Calculated properties

PET-MAD-S 1.6 (machine-learned potential) run on Cd4MgHgSe4Te2 [Pmn21], 2 + 2 superlattice finished: K_0 = 43 GPa
MACE-MPA-0 (machine-learned potential) run on La2Y2PTeSe2 [Pm], 1 + 1 superlattice finished: K_0 = 66 GPa
DFT-LDA run on MgTiIrZn [F-43m] finished: K_0 = 159 GPa
r²SCAN run on Mo2C [P-3m1] finished: K_0 = 283 GPa [experiment: Mo2C (Pbcn): bulk modulus = 307 GPa (by high-pressure x-ray diffraction)]
r²SCAN run on CsKBa₂Sb₂ [P3̄m1, No. 164], superlattice with a 1 + 1 repeat finished: K_0 = 23 GPa
PET-OMAD-S (machine-learned potential) run on WBC [P2/m, No. 10], superlattice with a 1 + 1 repeat finished: K_0 = 361 GPa
MACE-MPA-0 (machine-learned potential) run on TaCoPtAl [Pmma, No. 51] finished: K_0 = 216 GPa
SevenNet-0 (machine-learned potential) run on CuInSeS [P-4], 2 + 2 superlattice finished: K_0 = 53 GPa
PET-OMat-S (machine-learned potential) run on Ni₂PdPtSi₂ [P4mm, No. 99], superlattice with a 1 + 1 repeat finished: K_0 = 195 GPa
SevenNet-l3i5 (machine-learned potential) run on purple plague (AuAl₂) finished: K_0 = 103 GPa
r²SCAN run on In₂AsP [P4/nmm, No. 129], superlattice with a 2 + 2 repeat finished: K_0 = 76 GPa
GGA-PBEsol run on AlGaS₂Te [Imm2, No. 44], superlattice with a 1 + 1 repeat finished: K_0 = 28 GPa
MACE-MPA-0 (machine-learned potential) run on NiPtAl₄ [P4/mmm, No. 123], superlattice with a 1 + 1 repeat finished: K_0 = 110 GPa
PET-MAD-S 1.6 (machine-learned potential) run on ZrTaV₄ [Pmma, No. 51], superlattice with a 2 + 2 repeat finished: K_0 = 137 GPa
r²SCAN run on FrZnAs [P-6m2] finished: K_0 = 33 GPa
GFN1-xTB (tight binding) run on InGaP₂ [P3m1, No. 156], superlattice with a 1 + 1 repeat finished: K_0 = 71 GPa
GGA-PBEsol run on Ca2SiGeO6 [R-3m], 2 + 2 superlattice finished: K_0 = 210 GPa
PET-OMat-S (machine-learned potential) run on V₅Pt [Cmmm, No. 65] finished: K_0 = 200 GPa
MACE-MPA-0 (machine-learned potential) run on Mn₂Pd₄SiGe [C2/m, No. 12], superlattice with a 2 + 2 repeat finished: K_0 = 124 GPa
PET-OMat-S (machine-learned potential) run on SrCaNi₂Sn₂Ge₄ [Aem2, No. 39], superlattice with a 2 + 2 repeat finished: K_0 = 69 GPa
GGA-PBEsol run on Nb₂Ir₃Ru₃ [P6̄m2, No. 187], superlattice with a 1 + 1 repeat finished: K_0 = 320 GPa
SOGGA run on BaCuSb [P6₃/mmc, No. 194] finished: K_0 = 52 GPa
PET-MAD-S 1.6 (machine-learned potential) run on Ti2Si [P4/nmm] finished: K_0 = 124 GPa
EAM (force field) run on MoWAl₁₀ [P321, No. 150], superlattice with a 2 + 2 repeat finished: K_0 = 69 GPa